Computed values

According to MACE-MPA-0 (machine-learned potential), NiAgRu3 (space group Cm) has a bulk modulus B_0 of 196 GPa.
According to PET-OMat-S (machine-learned potential), Ni₃In (space group I4/mmm) has a G_VRH of 52.54 GPa, a VRH Young's modulus of 141.7 GPa, an elastic stiffness constant C11 of 204.8 GPa, an elastic stiffness constant C12 of 119.9 GPa, an elastic stiffness constant C13 of 141.8 GPa and an elastic stiffness constant C33 of 187.3 GPa.
At the GGA-PBEsol level, caesium silver antimony chloride double perovskite (remark: without LO-TO splitting) shows a top zone-centre optical mode of 269 1/cm. Measurements on it find a highest zone-centre phonon of 288 cm⁻¹ (powder, Raman).
According to GGA-PBEsol, NbAu₂ (space group P6/mmm) has a density of electronic states g(E) within roughly 0.2 eV on either side of the Fermi level of 0.325 states/eV per atom and a mean carrier speed at the Fermi energy of 5.973 10⁵ m/s.
At the HSE level, copper(II) metavanadate (space group P1̄) (-2% [001] uniaxial strain) shows a total magnetic moment per atom of 0.11 μ_B/atom.
According to PET-OMat-S (machine-learned potential), Mn₃CuAl₄ (space group Pmmm) has a volume of 13.0 Å3/atom.
At the PET-OMat-S (machine-learned potential) level, Mo2WN (space group P63/mmc) shows a lowest optical phonon frequency at Γ (imaginary shown as negative) of -63.83 1/cm.
According to GGA-PBEsol, Pb₂CrWO₆ (space group Fm3̄m) has a density of electronic states g(E) within roughly 0.2 eV on either side of the Fermi level of 0.201 states/eV per atom, a spin polarization near E_F of -93.53 % and a maximum site-projected spin moment of 2.300 Bohr magnetons.
At the r2SCAN+rVV10 level, SnCd₄SSe₄ (space group R3m) shows a ρ of 6.610 g/cm3, an avg. NN distance r_NN of 2.822 angstrom, an a of 4.028 angstrom, a cell parameter along the c axis of 49.13 angstrom and an avg. NN distance at the Cd site (6 neighbors) of 2.830 angstrom.
At the r²SCAN level, ordered Zr₀.₅Ti₀.₅N (space group C2) shows a shortest Ti–neighbor distance in the first coordination shell of 2.114 angstrom and a longest Ti–X distance (X = first-shell neighbor) of 2.268 angstrom.
At the GGA-PBEsol level, BaSe₂Mo₂O₁₁ (space group Cmc2₁) (+2.25% (010) biaxial strain, out-of-plane dimension fixed) shows an avg. NN distance r_NN of 1.803 angstrom, a shortest Mo–neighbor distance in the first coordination shell of 1.721 angstrom and a longest Mo–X distance (X = first-shell neighbor) of 2.231 angstrom.
According to WC, BaSr₂FeO₅ (space group Immm) (FM spin arrangement) (remark: doubtful: it includes the strain energy of another functional's geometry) has an E_form of -2.56 eV atom⁻¹.
According to PET-OMat-S (machine-learned potential), manganese ditelluride (space group Pnnm) (remark: without LO-TO splitting) has a top zone-centre optical mode of 265 1/cm. Experiment gives MnTe2 (Pa-3) a highest zone-centre phonon of 183 cm⁻¹ (single crystal, polarised Raman scattering).
At the MACE-MPA-0 (machine-learned potential) level, Lu2GeO2 (space group I4/mmm) shows a lowest optical phonon frequency at Γ (imaginary shown as negative) of 40.84 1/cm.
At the PET-OMAD-S (machine-learned potential) level, Sn₂Ge₅Te₇ (space group R3̄m) (-2% [0001] uniaxial strain) shows a strain-induced change in total energy of 1.481 meV per atom and a σ_uniaxial (tensile > 0) of -0.839 GPa.
At the HSE level, ordered Si₀.₅Ge₀.₅ (space group P6̄m2) (+0.75% (101̄0) biaxial strain) shows a lowest optical phonon frequency at Γ (imaginary shown as negative) of 67.82 1/cm.
At the GGA-PBEsol level, Sc2GaAlN4 (space group Cm) shows a lowest optical phonon frequency at Γ (imaginary shown as negative) of 131.6 1/cm, a relative permittivity ε_r (electronic contribution, averaged over directions) of 8.743 and a static refractive index n(0) averaged over directions of 2.957.
At the GGA-PBEsol level, VMnFeAl (space group F4̄3m) shows a total magnetic moment per atom of 0.24 μ_B/atom. In the lab, it shows a saturation moment per atom of 0.21 μB (quaternary Heusler with Fe/Mn disorder, 3 K, isothermal magnetization).
At the SevenNet-0 (machine-learned potential) level, ZnHg₂S₃ (space group Cc) shows a volume of 24.6 Å3/atom.
According to r²SCAN, TiRu3 (space group Pm-3m) has an E_form of -0.21 eV atom⁻¹.
At the PET-OMat-S (machine-learned potential) level, Mn₂Fe₂Ni₃ (space group R3m) shows an elastic stiffness constant C44 of 85.82 GPa, a Poisson's ratio (Voigt–Reuss–Hill average) of 0.211, a polycrystalline longitudinal sound velocity of 5.388 km/s, a polycrystalline shear wave velocity of 3.260 km/s and an elastic Debye temperature θ_D of 487.3 K.
At the r²SCAN level, Y₃InN (space group Pm3̄m) shows a calculated E_gap of 0.00 eV.
According to r2SCAN+rVV10, SnBi4S7 (space group P-3m1) has an E_form of -0.47 eV atom⁻¹.
At the PET-OMat-S (machine-learned potential) level, IrNiCu₃Al₅ (space group Cm) shows an E_form of -0.43 eV atom⁻¹.